DFT results

When V<sub>2</sub>Co (I4/mcm) is calculated with PBEsol, the atomic volume is 12 Å^3/atom.
We ran PBEsol on KAuC<sub>2</sub> (P4/mmm) and found that its atomic volume is 23 Å^3/atom.
We ran PET-OMat-S (machine-learned potential) on GeSe (P6<sub>3</sub>/mmc) and found that its atomic volume is 23 Å^3/atom. When GeSe (Pnma) is measured, the volume is 22.91 Å³/atom (diffraction).
We ran PBEsol on La<sub>4</sub>Te<sub>2</sub>SeS<sub>5</sub> (P1) and found that its atomic volume is 25 Å^3/atom.
When CaRuIrSi<sub>2</sub> (I-4m2) is calculated with PET-OMat-S (machine-learned potential), the atomic volume is 17 Å^3/atom.
When Mo<sub>2</sub>Se<sub>3</sub>Te (Pm) is calculated with r2SCAN+D3(BJ), the atomic volume is 22 Å^3/atom.
We ran rev-vdW-DF2 on Ge<sub>2</sub>BiSb<sub>3</sub>Se<sub>8</sub> (Pm) and found that its atomic volume is 26 Å^3/atom.
We ran PBEsol on UMoC<sub>2</sub> (Pnma) and found that its atomic volume is 12 Å^3/atom. In the lab, UMoC2 (Pnma) shows a volume of 12.54 Å³/atom (diffraction).
We ran PBEsol on SrCaO<sub>2</sub> (P4/mmm) and found that its atomic volume is 15 Å^3/atom.
We ran PET-OMAD-S+D3(BJ) (machine-learned potential) on GaAl<sub>2</sub>PSb<sub>2</sub> (Cm) and found that its atomic volume is 25 Å^3/atom.
When Sc<sub>3</sub>RuCoAl<sub>3</sub>Ga (P-6) is calculated with optPBE-vdW, the atomic volume is 17 Å^3/atom.
We ran PBEsol on Sn2SeSO10 (C2) and found that its atomic volume is 14 Å^3/atom.
When V<sub>3</sub>Se<sub>2</sub> (I4/mmm) is calculated with rev-vdW-DF2 (remark: doubtful: it relaxed to a cell whose proportions differ from the given one's by over 8%), the atomic volume is 16 Å^3/atom.
When Ca<sub>2</sub>Ir<sub>2</sub>GaAl (C2/c) is calculated with r2SCAN, the atomic volume is 20 Å^3/atom.
When Ag<sub>3</sub>Sn (P6<sub>3</sub>/mmc) is calculated with WC, the atomic volume is 19 Å^3/atom. Experimentally, Ag3Sn (Pmmn) has a volume of 18.49 Å³/atom (diffraction).
We ran MACE-MPA-0 (machine-learned potential) on Cu<sub>4</sub>Rh<sub>2</sub>TiAl<sub>5</sub> (I4/mmm) and found that its atomic volume is 13 Å^3/atom.
When Y4Ir3Au (P4/mmm) is calculated with PET-OMat-S (machine-learned potential), the atomic volume is 21 Å^3/atom.
We ran r2SCAN on Fe<sub>2</sub>CoAuN (P4/mmm) and found that its atomic volume is 12 Å^3/atom.
We ran r2SCAN+D3(BJ) on W<sub>3</sub>SeS<sub>5</sub> (Cm) and found that its atomic volume is 18 Å^3/atom.
When Ta<sub>5</sub>Nb<sub>3</sub>Co<sub>8</sub> (Cm) is calculated with MACE-MPA-0 (machine-learned potential), the atomic volume is 14 Å^3/atom.
When SiSbTe3 (R-3) is calculated with optPBE-vdW, the atomic volume is 34 Å^3/atom.
When 1T-HfS<sub>2</sub> is calculated with PET-OMAD-S+D3(BJ) (machine-learned potential), the atomic volume is 20 Å^3/atom.
We ran r2SCAN on Zr<sub>2</sub>S<sub>3</sub> (R-3) and found that its atomic volume is 21 Å^3/atom.
When CaPb4Se5 (I4/m) is calculated with PET-OMat-S (machine-learned potential), the atomic volume is 29 Å^3/atom.